In experiments on unstrained MgWO4 (wolframite, P2/c), the band gap is 4.06 eV (direct, optical absorption). At the GGA-PBEsol level, monoclinic magnesium tungstate (+1.6% biaxial strain in the (100) plane) shows a calculated E_gap of 3.26 eV.

At the LDA level, SnSi3O8 (C2, #5) (+1% uniaxial strain along [001]) shows a largest Si–ligand distance in the first coordination shell of 1.630 Å and a mean transverse strain ε_trans of 0.015 %.

When GaAs0.5Sb0.5 (alloy, F-43m) is measured, the band gap is 0.81 eV. At the GGA-PBEsol level, Ga2AsSb (Pmn2_1, #31) shows a calculated E_gap of 0.00 eV.

According to PET-OMat-S (machine-learned potential), Ca3PCl3 (Pm-3m, #221) (remark: without LO-TO splitting) has a highest optical phonon frequency at Γ of 262 cm^-1.

According to HSE, In4Se3S (P-3m1, #164) (P-3m1 order with 0% unlike pairs) has a calculated E_gap of 1.31 eV.

At the r²SCAN level, Cu4CoIrMoW (Amm2, #38) (-1% biaxial strain in the (001) plane) shows a largest Mo–ligand distance in the first coordination shell of 2.765 Å and an out-of-plane strain normal to (001) of 1.346 %.

At the MACE-MPA-0 (machine-learned potential) level, Ag2NaPS4 (I-42m, #121) (-2.4% uniaxial strain along [001]) shows an atomic volume of 22.8 Å^3/atom.

At the r2SCAN+rVV10 level, MgCdPb2O4 (I4mm) (-0.8% biaxial strain in the (001) plane) shows an atomic volume of 17.4 Å^3/atom.

According to GLLB-SC, Ti2ZnMgO6 (R3, #146) (+0.5% biaxial strain in the (0001) plane) has a calculated Eg (direct) of 5.454 eV.

At the SevenNet-l3i5 (machine-learned potential) level, AgAu3Pd2 (C2/m, #12) shows an atomic volume of 17.2 Å^3/atom.

Experimentally, Pt3Fe (Pm-3m) has a volume of 14.42 Å³/atom (diffraction). According to optB86b-vdW, L12 Pt3Fe (Pm-3m) (remark: not the ground state) has an atomic volume of 14.7 Å^3/atom.

At the SevenNet-l3i5 (machine-learned potential) level, Cu2AlGaO4 (P-3m1) shows a bulk modulus B0 of 164 GPa.